Calculated properties

orthorhombic YZrB4 (space group Pmmm, #47) by PET-OMAD-S (machine-learned potential) → Voigt–Reuss–Hill shear modulus 179.2 GPa, VRH Young's modulus 410.2 GPa, highest zone-center phonon frequency of the computed cell 746.3 1/cm, E_mix (ref. YB2 and ZrB2, both P6/mmm) 1.920 meV atom⁻¹, polycrystalline Poisson's ratio ν (Hill average) 0.144, polycrystalline longitudinal sound velocity 8.713 km s⁻¹
D022 NbPd3 (space group I4/mmm) by PBE → D(E) averaged from about 0.2 eV below to about 0.2 eV above EF 0.493 states/eV per atom, average vF 4.406 10⁵ m/s
tetragonal Zr2Ag (space group I4/mmm, #139), biaxial ε∥ = +1.5%, (001) plane by LDA (VWN) → D(E) averaged from about 0.2 eV below to about 0.2 eV above EF 0.591 states/eV per atom, average vF 4.154 10⁵ m/s
rhombohedral ordered Ga0.5Al0.5N (space group R3m, #160), under uniaxial strain of +1% in the [1-100] direction by PBE+D3(BJ) → theoretical minimum direct energy gap 2.625 eV
akimotoite (MgSiO3) (space group R-3, #148), at p = 9 GPa by PET-OMAD-S (machine-learned potential) → Voigt–Reuss–Hill shear modulus 138.6 GPa, VRH Young's modulus 348.3 GPa, elastic constant C11 480.3 GPa, elastic constant C12 171.8 GPa, elastic constant C13 115.1 GPa, elastic constant C33 396.7 GPa [experimental value: MgSiO3 (R-3) at ambient pressure: shear modulus 132 GPa (single crystal, Brillouin spectroscopy at room conditions), C33 368 GPa (single crystal, Brillouin spectroscopy at room conditions); MgSiO3 (ilmenite structure, R-3) at ambient pressure: C13 70 GPa (298 K); MgSiO3 (ilmenite, R-3) at ambient pressure: C11 472 GPa (single crystal), C12 168 GPa (single crystal); MgSiO3 (phase not stated) at ambient pressure: Young's modulus 90 GPa (ceramic)]
zinc-blende Si0.5Ge0.5, biaxial ε∥ = +1%, (001) plane by PBE → hole effective mass mh* harmonically averaged over directions 0.139 m0
tetragonal TiSi2 (space group I4/mcm, #140) by r2SCAN (remark: doubtful: it includes the strain energy of another functional's geometry) → enthalpy of formation 0.1 eV per atom [experimental value: TiSi2 (orthorhombic, Fddd): formation enthalpy -42.9 kcal/mol]
rock-salt YS (space group Fm-3m, #225), under uniaxial strain of +2% in the [110] direction by PBE → D(E) averaged from about 0.2 eV below to about 0.2 eV above EF 0.457 states/eV per atom, average vF 8.573 10⁵ m/s, polarization-averaged intraband plasma energy 6.674 eV, orientation-averaged ρλ product 10.29 10⁻¹⁶ Ω m², total energy per atom referenced to zero strain 1.644 meV atom⁻¹, uniaxial stress (tension positive) 1.426 GPa
rhombohedral AgInSn (space group R3m, #160) by PBEsol (remark: without LO-TO splitting) → maximum zone-center phonon frequency (no LO-TO splitting) 125 1/cm
Ti3AlB (space group Pm-3m), on the lattice of Ti3AlC by PBEsol → electron-phonon resistivity at 300 K 49 μΩ cm
orthorhombic ordered Sn0.5Ge0.5 (space group Pmma, #51) by r2SCAN+SOC (remark: doubtful) → D(E) averaged from about 0.2 eV below to about 0.2 eV above EF 0.061 states/eV per atom
CdTe by PET-OMAD-S (machine-learned potential) → mean atomic volume 34 Å³/atom [experimental value: volume 34.01 Å³/atom (diffraction)]